First-principles data

In experiments on In0.6Al0.4P (alloy, P63mc), the band gap is 2.23 eV (nanostructure, 300 K, photoluminescence). Within DFT-PBE, the (11-20) surface of ordered In0.6Al0.4P [R3m] (slab thickness = 8.1 Å) is found to have a calculated band gap of 1.38 eV.

The (0001) surface of Mo4Ta [R-3m] (slab thickness = 4.6 Å) was studied in DFT-PBEsol, where its calculated band gap equals 0.00 eV.